DFT results

DFT-PBE predicts that Sr2CaTi2O7 (space group I4mm) has a lattice constant a of 3.921 Å, a lattice constant c of 20.15 Å, a density of 4.535 g/cm³, a mean distance to the nearest neighbour of 2.096 Å, a shortest distance from Ca to its first shell of neighbours of 2.372 Å and a longest distance from Ca to its first shell of neighbours of 2.782 Å.
DFT-r2SCAN gives NbSiC2 (space group P3m1) (P3m1 order with 38% unlike pairs) a calculated band gap of 0.00 eV.
mBJ predicts that Cd7ZnS8 (space group P3m1) has a calculated smallest direct gap of 2.757 eV.
WC gives Ti3Zn (space group Pmm2) (-0.75% biaxial strain in the (001) plane) a density of states within about 0.2 eV of the Fermi level of 1.046 states/eV per atom, a mean Fermi velocity of 1.540 10⁵ m/s, an energy relative to the unstrained cell of 1.263 meV/atom and a mean in-plane stress, positive in tension of -1.530 GPa.
PBE+rVV10L gives Ir2GeSi (space group P21) (-0.75% biaxial strain in the (001) plane) (remark: doubtful) a density of states within about 0.2 eV of the Fermi level of 0.118 states/eV per atom.
mBJ gives GeSi₂O₆ (space group C2, monoclinic) (+1% (001) biaxial strain) an electron effective mass of 0.65 electron masses.
MACE-MPA-0 (machine-learned potential) predicts that lithium bismuthate (LiBiO₃) (space group R-3, rhombohedral) has an elastic constant C11 of 149.6 GPa, an elastic constant C12 of 69.42 GPa, an elastic constant C13 of 13.40 GPa, an elastic constant C33 of 71.80 GPa and an elastic constant C44 of 0.65 GPa.
DFT-PBEsol predicts that zincblende boron phosphide (-3% (001) biaxial strain) (remark: without LO-TO splitting) has a highest zone-center phonon of 848 cm⁻¹. Experiment gives unstrained BP (zinc blende, F-43m) a highest zone-centre phonon of 794 cm⁻¹ (300 K, Raman scattering).
HSEsol gives SnSi₃C₄ (space group P3m1, trigonal) a calculated smallest direct gap of 3.518 eV.
SevenNet-l3i5 (machine-learned potential) gives RhCoPd2 (space group C2/m) a lowest optical phonon at the zone centre (negative if imaginary) of 95.58 cm⁻¹.
r²SCAN+D3(BJ) gives orthorhombic silicon diselenide a hole mass (harmonic mean over directions) of 1.301 m_e.
B3LYP gives Cu₂InGaO₄ (space group P2/m, monoclinic) (-3% [100] uniaxial strain, lateral dimensions fixed) a calculated band gap of 2.70 eV.